CsMn3O19P5 (Cm)
functional: DFT-r2SCAN
net magnetic moment: 0.3 μB/atom

D023 ZrAl3 (I4/mmm), -2% biaxial strain in the (001) plane
functional: DFT-r2SCAN
density of states within about 0.2 eV of the Fermi level: 0.233 states/eV per atom
energy relative to the unstrained cell: 12.29 meV/atom
mean in-plane stress, positive in tension: -6.021 GPa

Ge2N2O (Cmc21), +1% (001) biaxial strain
functional: mBJ
remark: doubtful
hole mass (harmonic mean over directions): 1.826 m_e

Ni3O6Te (R3), spin polarisation off
functional: DFT-PBEsol
volume: 10 Å³/atom
experiment: Ni3O6Te (R3): volume 10.34 Å³/atom (diffraction)